CuAsSe (Pnma) by r²SCAN → electronic DOS in a window of about ±0.4 eV centered on the Fermi energy 0.128 states/eV per atom
NaO$_{2}$(001) surface (Pa$\bar{3}$, no. 205), 10.9 Å film by MGGAC → conduction band minimum below the vacuum level 3.42 eV
Hf2TaMoSi2 (Pmn21), (100) surface, 3.5 Å film by r²SCAN → mean nearest-neighbour (NN) spacing 2.520 Å, vertical distance between the film's topmost and bottommost nuclei 2.049 Å, separation of the closest pair of atoms 2.397 Å
KLiS, (100)-oriented slab, about 13 Å thick, with Rb for the outermost K by HSE → theoretical min. direct gap 3.262 eV
Cs$_{3}$Al$_{2}$GaBi$_{3}$H$_{3}$ (R3, no. 146) by SevenNet-l3i5 (machine-learned potential) → mean atomic volume 32.0 Å³ per atom
CuGaGe (F$\bar{4}$3m, no. 216), Al$_{\mathrm{Ga}}$, 1 in 8 by HISS → electronic DOS in a window of about ±0.4 eV centered on the Fermi energy 0.275 states/eV per atom
La$_{2}$ScZn(110) surface (P4mm, no. 99), 5.0 Å film by DFT-LDA → electronic DOS in a window of about ±0.2 eV centered on the Fermi energy 1.532 states/eV per atom
ZrMoGe(001) surface (Pnma, no. 62), 4.1 Å film by GGA-PBEsol → surface energy 2.38 J m-2
InGaAsSb(110) surface (P222$_{1}$, no. 17), 13.0 Å film by GGA-PBEsol → ionisation energy 4.68 eV
BAl$_{2}$InSb$_{2}$As$_{2}$ (P2, no. 3) by PET-OMat-S (machine-learned potential) → mean atomic volume 25.2 Å³ per atom
BaMgPtGe$_{2}$(100) surface (I$\bar{4}$m2, no. 119), 6.6 Å film by SG4 → electronic DOS in a window of about ±0.2 eV centered on the Fermi energy 0.588 states/eV per atom
MgMnCr$_{4}$Se$_{8}$ (F$\bar{4}$3m, no. 216), Mg$_{\mathrm{i}}^{0}$, 28-atom cell by DSH (remark: doubtful) → theoretical width of the largest electronic gap close to E$_{F}$ 0.533 eV, theoretical occupied-unoccupied gap 0.533 eV
AuAg$_{5}$(110) surface (P4/mmm, no. 123), 4.1 Å film by r2SCAN+SOC → theoretical E$_{gap}$ 0.00 eV
TiWCoPt (Pmmm) by r²SCAN → mean atomic volume 14.0 Å³ per atom
MgScHfFe(110) surface (P4mm, no. 99), 10.8 Å film by DFT-LDA → WF 3.88 eV
VNiGa(110) surface (I4mm, no. 107), 7.5 Å film by PBEsol+DMFT → theoretical E$_{gap}$ 0.00 eV
Ti$_{5}$In (Cmmm, no. 65) by r²SCAN → cell parameter a 4.154 Å, b lattice parameter 12.54 Å, unit-cell edge length c 4.107 Å, volumetric mass density 5.498 g/cc, mean nearest-neighbour (NN) spacing 2.869 Å, separation of the closest pair of atoms 2.843 Å
Sc$_{4}$InAlN$_{6}$ (Pm, no. 6), Vac$_{\mathrm{Sc}}^{0}$ (site 1 of 4), 24-atom cell, from the pure elements by r2SCAN-L (remark: doubtful: it includes the strain energy of another functional's geometry) → formation energy E$_{f}$ 8.95 eV
Zr5Ti3N8 (P4/mmm), Nb substituting for Zr (site 3 of 3), 20% Nb by r2SCAN+rVV10 → electronic DOS in a window of about ±0.4 eV centered on the Fermi energy 0.377 states/eV per atom
NiTi$_{2}$O$_{5}$ (Cmcm, no. 63) by AM05 → highest spin magnetic moment among all atomic sites 1.494 μB
TiTe$_{2}$ (P6$_{3}$mc, no. 186), Vac$_{\mathrm{Te}}^{0}$ (site 2 of 2), 24-atom cell, Te-rich by r2SCAN+D3(BJ) → formation energy E$_{f}$ 2.82 eV
Cs$_{2}$CuAgO$_{2}$ (Fmmm, no. 69) by GGA-PBEsol (remark: doubtful) → static ε$_{r}$ 8.2
Ni$_{3}$CuAl$_{2}$(101) surface (P4/mmm, no. 123), 8.2 Å film by HISS (remark: doubtful: it includes the strain energy of another functional's geometry) → surface energy 2.28 J m-2
LiNiPO4 (Cmcm) by r²SCAN (remark: doubtful: two programs disagree under PBEsol) → theoretical width of the largest electronic gap close to E$_{F}$ 2.448 eV, theoretical occupied-unoccupied gap 2.448 eV; vs experiment: LiNiPO4 (Pnma): optical gap = 5.1 eV (powder, main absorption edge in diffuse reflectance)